We ran LAK on BaCuSnGe2 (space group I4mm) (remark: doubtful: it includes the strain energy of another functional's geometry) and found that its formation energy per atom is -0.24 eV atom⁻¹. When SrAgZn2Sn (space group Imm2) is calculated with r2SCAN+rVV10+SOC, the formation energy per atom is -0.30 eV atom⁻¹. When Cu2ZnTiS2Se2 (space group Fmm2) is calculated with r²SCAN, the formation energy per atom is -0.82 eV atom⁻¹. We ran GGA-PBEsol on cesium hexabromoniobate(V) (space group R-3m) and found that its formation energy per atom is -1.28 eV atom⁻¹. When SrAgSb (space group P63/mmc) is calculated with PET-OMAD-S (machine-learned potential), the formation energy per atom is -0.76 eV atom⁻¹. When K2Pb2Se3 (space group C2/m) is calculated with r²SCAN, the formation energy per atom is -0.92 eV atom⁻¹. We ran r²SCAN on alpha-LiAlO2 (space group R-3m) and found that its formation energy per atom is -3.04 eV atom⁻¹. In the lab, LiAlO2 (P41212) shows a formation enthalpy of -1190 kJ/mol (298 K, Kubaschewski's thermochemical tables). We ran HSE on YIrAl4Si2 (space group P4/mmm) and found that its formation energy per atom is -0.65 eV atom⁻¹. We ran DFT-LDA on Hg3AsClI2 (space group Pm) and found that its formation energy per atom is -0.52 eV atom⁻¹. We ran GGA-PBEsol on Ni5Si (space group Cmmm) and found that its formation energy per atom is -0.33 eV atom⁻¹. When Na3As (space group Pm-3m) is calculated with HSE, the formation energy per atom is -0.35 eV atom⁻¹. Measurements on Na3As (P63/mmc) find a formation enthalpy of -217.7 kJ/mol, or -0.5641 eV/atom. When Zr3Se4TeS (space group Cm) is calculated with r2SCAN+rVV10, the formation energy per atom is -1.53 eV atom⁻¹. When Zn2Hg2SSeTe2 (space group Cmm2) is calculated with PET-OMAD-S (machine-learned potential), the formation energy per atom is -0.33 eV atom⁻¹. We ran r²SCAN on ordered Al0.25In0.75O (space group Amm2) and found that its formation energy per atom is -1.81 eV atom⁻¹. When NaSc2NbO6 (space group R3) is calculated with MACE-MPA-0 (machine-learned potential), the formation energy per atom is -3.10 eV atom⁻¹. We ran r2SCAN+D3(BJ) on AgNaSn2Br6 (space group R3) (remark: doubtful: it includes the strain energy of another functional's geometry) and found that its formation energy per atom is -1.08 eV atom⁻¹. When BaPtAl3 (space group I4mm) is calculated with DFT-LDA, the formation energy per atom is -0.61 eV atom⁻¹. We ran r2SCAN+rVV10 on TiZrSe3Te (space group P3m1) and found that its formation energy per atom is -1.27 eV atom⁻¹. We ran GGA-PBEsol on KAl2F7 (space group Cmmm) and found that its formation energy per atom is -3.31 eV atom⁻¹. When CaZn2P (space group Cm) is calculated with PET-OMat-S (machine-learned potential), the formation energy per atom is -0.42 eV atom⁻¹. We ran r2SCAN+D3(BJ) on Zr2S2SeTe (space group P3m1) and found that its formation energy per atom is -1.58 eV atom⁻¹. We ran HSE on AgMnInSe3 (space group P1) and found that its formation energy per atom is -0.71 eV atom⁻¹. When TaNbN (space group P4/nmm) is calculated with optPBE-vdW, the formation energy per atom is -0.77 eV atom⁻¹. When SrZrAs2O8 (space group C2/m) is calculated with MACE-MPA-0 (machine-learned potential), the formation energy per atom is -2.32 eV atom⁻¹. When Cu2CdSiSe2Te2 (space group Fmm2) is calculated with GGA-PBEsol, the formation energy per atom is -0.23 eV atom⁻¹. When Cu2HgIn2SeS4 (space group Cm) is calculated with r²SCAN, the formation energy per atom is -0.55 eV atom⁻¹. When K3NaN4I2 (space group Cm) is calculated with BEEF-vdW (remark: doubtful: it includes the strain energy of another functional's geometry), the formation energy per atom is -0.68 eV atom⁻¹. We ran MS0 on Sn6SiO8 (space group F-43m) and found that its formation energy per atom is -1.62 eV atom⁻¹. We ran GGA-PBEsol on CuAg3 (space group P-6m2) and found that its formation energy per atom is 0.08 eV atom⁻¹. We ran N12 on K3OI (space group Pm-3m) and found that its formation energy per atom is -1.15 eV atom⁻¹. We ran GGA-PBEsol on Fe3RuSi4 (space group Im-3m) and found that its formation energy per atom is -0.60 eV atom⁻¹. We ran GGA-PBEsol on Hf4ZnAlN2 (space group P-6m2) and found that its formation energy per atom is -1.10 eV atom⁻¹.